First-principles data

[TASK] sodium iron iodide NaFeI4 (I-4): maximum site-projected spin moment = 3.858 μ_B
[PBEsol+SOC] CuNb2O6 (copper niobate) (P-1) (remark: not the ground state): maximum site-projected spin moment = 0.588 μ_B, maximum absolute m_orb over all atomic sites = 0.044 μ_B
[HSE06 hybrid DFT] barium nickel oxide BaNi3O4 (Cmmm), at the lattice parameters of BaCu3O4: maximum site-projected spin moment = 1.633 μ_B
[LDA+U+SOC] intermetallic ErPtBi (F-43m): maximum site-projected spin moment = 2.804 μ_B
[r2SCAN meta-GGA] FeTaO4 (I-4m2), -1.2% biaxial strain in the (001) plane (remark: doubtful: the result may have an error that comes from the set-up or the analysis): maximum site-projected spin moment = 3.936 μ_B; vs lab value: unstrained FeTaO4 (P42/mnm): ordered moment = 2.96 μB (for Fe, 77 K)
[HSE06 hybrid DFT] cesium iridium oxide Cs4IrO4 (C2/m): maximum site-projected spin moment = 1.430 μ_B
[BEEF-vdW] perovskite gadolinium scandate: maximum site-projected spin moment = 6.759 μ_B
[DFT-LDA] GeCu2O4 (Fddd), (110) plane strained biaxially by +1%: maximum site-projected spin moment = 0.000 μ_B; vs lab value: unstrained GeCu2O4 (I41/amd): ordered moment = 0.89 μB (for Cu, 2 K, neutron powder diffraction)
[LAK] sodium lanthanum ruthenium oxide NaLa2RuO6 (C2/m) (remark: not the ground state): maximum site-projected spin moment = 2.194 μ_B; vs lab value: NaLa2RuO6 (monoclinic double perovskite, P21/c): ordered moment = 1.87 μB (for Ru, 4 K, neutron powder diffraction)
[HSE12s] barium rhodium oxide Ba3RhO6 (C2/m) (remark: not the ground state): maximum site-projected spin moment = 1.597 μ_B
[LMBJ] MnTe (manganese telluride) (Cmc2_1), +2.4% axial strain along [100] at fixed cross-section: maximum site-projected spin moment = 4.092 μ_B; vs lab value: unstrained MnTe (NiAs type, P63/mmc): ordered moment = 5 μB (for Mn)
[r2SCAN meta-GGA] CrTiSi3C5 (P3m1), -1% biaxial strain in the (0001) plane: maximum site-projected spin moment = 1.915 μ_B, E_strained − E_unstrained = 3.311 meV atom⁻¹, average in-plane normal stress (+ tensile, − compressive) = -4.846 GPa
[r2SCAN meta-GGA] molybdenum tungsten fluoride MoWF10 (P-1): maximum site-projected spin moment = 0.847 μ_B
[r2SCAN+rVV10] lithium iron zirconium oxide LiFeZr2O6 (R3): maximum site-projected spin moment = 4.058 μ_B
[r2SCAN meta-GGA] MgMnC2O6 (R-3), (10-10) plane strained biaxially by -0.5%: maximum site-projected spin moment = 4.447 μ_B, E_strained − E_unstrained = 0.314 meV atom⁻¹, average in-plane normal stress (+ tensile, − compressive) = -1.041 GPa
[HSE06 hybrid DFT] RuTeF (P3m1): maximum site-projected spin moment = 0.945 μ_B
[SOGGA] CuAgCoBr4 (I-4): maximum site-projected spin moment = 2.270 μ_B
[r2SCAN+rVV10] Ba2FeTaO6 (barium iron tantalate) (Fm-3m), at the lattice parameters of Ba2AlTaO6: maximum site-projected spin moment = 4.059 μ_B
[r2SCAN0] InGaAlVAs4 (Pm): maximum site-projected spin moment = 2.006 μ_B
[r2SCAN meta-GGA] TlCoCl3 (thallium cobalt trichloride) (P6_3/mmc): maximum site-projected spin moment = 2.616 μ_B
[HSE06 hybrid DFT] rhombohedral lanthanum ferrite, at 2.5 GPa: maximum site-projected spin moment = 4.181 μ_B; vs lab value: LaFeO3 (orthorhombic perovskite, Pnma) at ambient pressure: ordered moment = 3.9 μB (for Fe)
[HISS] calcium manganese fluoride CaMnF6 (R-3), (0001) in-plane biaxial strain of +1.5%, no out-of-plane cell relaxation: maximum site-projected spin moment = 2.651 μ_B
[HSE12s] platinum manganese sulfide PtMnS4 (P2/m) (remark: not the ground state): maximum site-projected spin moment = 3.737 μ_B
[HISS] hexagonal gadolinium oxide, (10-10) plane strained biaxially by -1.2%: maximum site-projected spin moment = 6.917 μ_B, E_strained − E_unstrained = 1.889 meV atom⁻¹, average in-plane normal stress (+ tensile, − compressive) = -1.797 GPa